Tersoff (force field) run on silicon(IV) oxide (Pna2₁) finished: volume = 16 Å³ per atom [experiment: SiO2 (P3221): volume = 12.56 Å³/atom (diffraction)]
revPBE+D3 run on ordered GaSe₀.₅S₀.₅ (P6₃mc), biaxial ε∥ = +0.75%, (0001) plane finished: volume = 24 Å³ per atom
DFT-LDA run on AuBiZr₂O₆ (P4/mmm) finished: volume = 13 Å³ per atom
DFT-LDA run on OsIrS₄ (P2/m), 0.5 GPa finished: volume = 16 Å³ per atom